## VMn2Si [Fm-3m], (110) surface, 5.9 Å film
PBEsol results
remark: doubtful
average DOS within approximately ±0.2 eV of the Fermi level: 0.894 states/eV per atom
spin polarisation near the Fermi level: -35.22 %
largest local spin magnetic moment μ_spin: 1.705 Bohr magnetons

## NaMo3Se3(0001) slab [P63/m, No. 176], 4.5-Å-thick slab
SevenNet-0+D3(BJ) (machine-learned potential) results
surface formation energy: 1.10 J/m2

## ordered Cs0.25K0.75Cl [R-3m, No. 166]
PBE results
calculated smallest direct gap: 4.936 eV

## scheelite-type PbMoO4
r2SCAN results
E_f: -1.98 eV atom⁻¹
experiment: formation enthalpy -1053.1 kJ/mol, or -1.8191 eV/atom (tetragonal, 298 K)

## GaAlP2 [P-4m2], neutral Ga vacancy, 32-atom cell
AM05 results
remark: doubtful: the moment doesn't fit the electron count, so bands are partly filled on this k-mesh
total spin magnetic moment of the cell: 1.877 Bohr magnetons
largest local spin magnetic moment μ_spin: 0.323 Bohr magnetons

## ZrW2TiC4 [C2/m]
PBE results
E_f: -0.46 eV atom⁻¹

## CdMnTe2(10-10) slab [P-3m1, No. 164], 14.7-Å-thick slab
PBEsol results
remark: not the ground state
total magnetic moment per atom: 1.22 μ_B/atom

## Ag2CuSn [Pmn21, No. 31]
PET-OMat-S (machine-learned potential) results
lowest zone-center optical phonon frequency (negative if imaginary): 54.60 cm⁻¹

## cubic CsSnCl3 [Pm-3m]
revTPSS results
calculated band gap E_g: 0.89 eV
experiment: optical gap 2.83 eV (at room temperature, by diffuse reflectance, on a powder)

## AlBN2(010) slab [Cm, No. 8], 5.3-Å-thick slab
optB88-vdW results
VBM depth below vacuum: 5.21 eV

## AlN, atomically thin sheet
HSE06@PBE results
electron affinity: 2.13 eV

## PdSe [P63/mmc, No. 194]
PBE results
average DOS within approximately ±0.2 eV of the Fermi level: 0.460 states/eV per atom
average electron speed at the Fermi level: 4.806 10⁵ m/s

## Pb4SSeTe2(010) slab [C2/m, No. 12], 4.4-Å-thick slab
r2SCAN results
electron affinity: 3.28 eV

## CsCl-type RbBr [Pm-3m], (110) surface, 11.5 Å film
PBEsol results
VBM depth below vacuum: 5.16 eV

## InAl2As2Sb(100) slab [Imm2, No. 44], 6.3-Å-thick slab
PBEsol results
VBM depth below vacuum: 4.99 eV

## In5Al3P8 [R3m], neutral In vacancy (site 3 of 5), 48-atom cell
PBEsol results
remark: doubtful: the moment doesn't fit the electron count, so bands are partly filled on this k-mesh
total spin magnetic moment of the cell: 0.553 Bohr magnetons
largest local spin magnetic moment μ_spin: 0.090 Bohr magnetons

## Mo8MnCoPt2Ni4 [I4/mmm, No. 139]
PBEsol results
calculated band gap E_g: 0.00 eV

## TiVC2(110) slab [P4/mmm, No. 123], 4.2-Å-thick slab
r2SCAN results
surface formation energy: 1.68 J/m2

## PtPd3Ni2Si3(010) slab [Amm2, No. 38], 5.3-Å-thick slab
MACE-MPA-0 (machine-learned potential) results
surface formation energy: 1.70 J/m2

## Cd3SSe2 [I-4m2], (100) surface, 6.5 Å film
PBE results
surface formation energy: 0.32 J/m2

## LuThAl6(11-20) slab [P-6m2, No. 187], 6.3-Å-thick slab
MACE-MPA-0 (machine-learned potential) results
surface formation energy: 1.11 J/m2

## SnGe4S7Se3, atomically thin sheet
PBE results
remark: doubtful: it includes the strain energy of another functional's geometry
alloy formation energy referenced to the corresponding Sn5S7Se3 and Ge5S7Se3 sheets: 12.52 meV/atom

## BaAl2Si2 [Pnma], (010) surface, 4.3 Å film
PBE results
VBM depth below vacuum: 3.65 eV

## Mn3In [P-6m2, No. 187]
PBEsol results
remark: doubtful
total magnetic moment per atom: 1.04 μ_B/atom
experiment: Mn3In (gamma-brass (D8_2) type, I-43m): saturation moment per atom 0.038 μB (77 K)

## ZrOs [Pm-3m], (110) surface, 7.0 Å film
r2SCAN results
average DOS within approximately ±0.2 eV of the Fermi level: 0.865 states/eV per atom

## GeSb2Se4 [R3m, No. 160], atomically thin sheet, 1-layer
HSE06 results
remark: doubtful
electron affinity: 5.52 eV

## ordered W0.5Mo0.5(100) slab [Cmmm, No. 65], 9.5-Å-thick slab
SevenNet-0 (machine-learned potential) results
surface formation energy: 4.26 J/m2

## Sn2Si3GeN8 [Pm, No. 6], point defect Sb_Sn (site 1 of 2), substituted fraction x = 1/4
PET-OMat-S (machine-learned potential) results
ΔE_sub: 1.41 eV

## β-Ga2O3(001) slab, 22.3-Å-thick slab
r2SCAN results
electron affinity: 5.16 eV
experiment: Ga2O3 (C2/m): electron affinity 4 eV

## LiPd2Sn [Fm-3m, No. 225], point defect Fe_Pd, substituted fraction x = 1/16
r2SCAN results
average DOS within approximately ±0.4 eV of the Fermi level: 0.385 states/eV per atom
spin polarisation near the Fermi level: -4.26 %
total spin magnetic moment of the cell: 1.945 Bohr magnetons
largest local spin magnetic moment μ_spin: 2.547 Bohr magnetons

## ZnAl2 [P-3m1], (10-10) surface, 14.5 Å film
r²SCAN+D4 results
work function φ: 4.28 eV

## GeSi3C3Sn(11-20) slab [P3m1, No. 156], 6.8-Å-thick slab
PBE results
VBM depth below vacuum: 4.63 eV